As measured, PbAlO(BO3) (Pnma) has a = 6.921, b = 5.713, c = 8.021 Å (295 K, powder neutron diffraction, on the paper's own axes).
Task: estimate the optB86b-vdW result for alpha-PbAlO(BO₃).
Answer: lattice constant a 6.836 Å, lattice constant b 5.772 Å and lattice constant c 8.210 Å

Measurements on PbO2 (P42/mnm) find a = 4.946, c = 3.379 Å (rutile).
Task: estimate the revTPSS result for plattnerite (PbO₂).
Answer: lattice constant a 5.030 Å and lattice constant c 3.427 Å

Measurements on Ir (Fm-3m) find a = 3.82 Å (fcc).
Q: What does optB86b-vdW give for fcc Ir (Fm3̄m, #225)?
A: The lattice constant a is 3.853 Å.

Experimentally, SrB4O7 (Pmn21) has a = 10.724, b = 4.447, c = 4.239 Å (diffraction, on the paper's own axes).
Q: What does revPBE give for orthorhombic SrB₄O₇ (Pmn2₁, #31)?
A: The lattice constant a is 10.909 Å, the lattice constant b is 4.501 Å and the lattice constant c is 4.310 Å.

When KAg2PS4 (I-42m) is measured, a = 6.598, c = 8.155 Å (single crystal, 293 K, single-crystal X-ray diffraction).
Task: estimate the HSEsol result for tetragonal KAg₂PS₄ (I4̄2m, #121).
Answer: lattice constant a 6.531 Å and lattice constant c 8.279 Å

In the lab, CoSi (P213) shows a = 4.447 Å (FeSi type (B20), X-ray diffraction).
Task: estimate the vdW-DF2 result for B20 CoSi (P213).
Answer: lattice constant a 4.522 Å

As measured, Rb2S (Fm-3m) has a = 7.65 Å.
Task: estimate the DFT (LDA) result for antifluorite Rb2S (Fm-3m).
Answer: lattice constant a 7.523 Å

Measurements on ScPt (Pm-3m) find a = 3.268 Å.
Q: What does DFT (PBE) give for CsCl-type ScPt?
A: The lattice constant a is 3.304 Å.

In the lab, CdSO4 (Pmn21) shows a = 6.558, b = 4.698, c = 4.719 Å (diffraction, on the paper's own axes).
Task: estimate the r2SCAN+D4 result for alpha-CdSO₄.
Answer: lattice constant a 6.575 Å, lattice constant b 4.677 Å and lattice constant c 4.706 Å

Experimentally, Ca2AlNbO6 (P21/c) has a = 5.377, b = 5.416 Å (295 K, neutron powder diffraction, on the paper's own axes).
Q: What does PBE+D3 give for Ca2AlNbO6 (P21/c)?
A: The lattice constant a is 5.360 Å, the lattice constant b is 5.435 Å, the lattice constant c is 9.301 Å and the cell angle β is 125.05 degrees.

Measurements on TlHgCl3 (Pnma) find a = 9.16, b = 4.355, c = 14.04 Å (powder X-ray diffraction, on the paper's own axes).
Task: estimate the HSE06+D3 result for orthorhombic TlHgCl₃ (Pnma, #62) (remark: D3 may have made this false).
Answer: lattice constant a 9.125 Å, lattice constant b 4.304 Å and lattice constant c 14.132 Å

In experiments on TiC (Fm-3m), a = 4.324 Å (X-ray diffraction).
Q: What does rVV10 give for rock-salt TiC (Fm3̄m, #225)?
A: The lattice constant a is 4.356 Å.

In experiments on P4S3 (Pnma), a = 10.456, b = 9.548, c = 13.625 Å (diffraction, on the paper's own axes).
Task: estimate the PBE0 result for alpha-P₄S₃ (remark: it relaxed far from the starting structure).
Answer: lattice constant a 11.159 Å, lattice constant b 10.136 Å and lattice constant c 16.290 Å

Task: estimate the optB86b-vdW result for monoclinic Cs₃Nb₂AsSe₁₁ (Cc, #9).
Answer: lattice constant a 15.194 Å, lattice constant b 13.753 Å, lattice constant c 10.177 Å and cell angle β 97.92 degrees

Task: estimate the vdW-DF-cx result for α-CaB₄O₇.
Answer: lattice constant a 7.795 Å, lattice constant b 9.895 Å, lattice constant c 14.414 Å and cell angle β 121.63 degrees

When ZrSiO4 (I41/amd) is measured, a = 6.59, c = 5.99 Å (zircon).
Task: estimate the DFT (LDA) result for zircon-type ZrSiO₄.
Answer: lattice constant a 6.561 Å and lattice constant c 5.936 Å